Calculated properties

[LDA] SnSb2Te4, sheet: electron band mass = 0.09 m_0
[PBE+U] Ni4SrBaO8 in #59: a-axis length = 6.028 Å, b = 11.85 Å, c = 5.024 Å
[PBEsol] B2 AgMg: formation enthalpy = -0.25 eV/atom; vs experiment: formation enthalpy = -36.9 kJ/mol (at 273 K, by solution calorimetry)
[LDA] Os4GeSi3 in #146: hole effective mass mh* harmonically averaged over directions = 1.117 m_0
[PBEsol] CdPbS2 in #156: a-axis length = 4.153 Å, c = 7.747 Å, theoretical density = 5.506 g/cc, average nearest-neighbor distance = 2.588 Å
[PBEsol] double perovskite InAgCs2F6: static dielectric constant = 9.7
[PBEsol] IrCoGe2 in P21: formation enthalpy = -0.24 eV/atom
[PET-OMat-S (machine-learned potential)] AlSc4N5 in #12: mean atomic volume = 11.0 Å³/atom
[r²SCAN] Co8NbMo2Ti in #156: mean density of states in a window of roughly ±0.4 eV centred on EF = 1.070 states/eV per atom, spin polarisation near the Fermi level = -28.12 %, highest spin magnetic moment among all atomic sites = 1.759 μ_B
[PBEsol] In2PO5 in P-1, -1.5% biaxial strain in the (001) plane, other dimensions held: electron band mass = 0.64 m_0
[PBEsol] B6P in #166, -2% biaxial strain in the (10-10) plane (remark: without LO-TO splitting): maximum zone-center phonon frequency (no LO-TO splitting) = 1109 cm⁻¹
[PET-MAD-S 1.6+D3(BJ) (machine-learned potential)] AlInY6N8 in #12: Voigt–Reuss–Hill shear modulus = 99.84 GPa, E_VRH = 248.9 GPa
[HSEsol] CdI2, sheet, +2% biaxial strain in its plane: ionization potential = 7.13 eV
[PBEsol] Ba2BiTaO6 in R-3, -1% biaxial strain in the (0001) plane: out-of-plane strain normal to (0001) = 1.087 %
[PBE] TaS2, sheet, +0.75% biaxial strain in its plane (remark: without LO-TO splitting): maximum zone-center phonon frequency (no LO-TO splitting) = 383 cm⁻¹
[PBE+D3(BJ)] InTe in #225, at 3 GPa: mean density of states in a window of roughly ±0.2 eV centred on EF = 0.427 states/eV per atom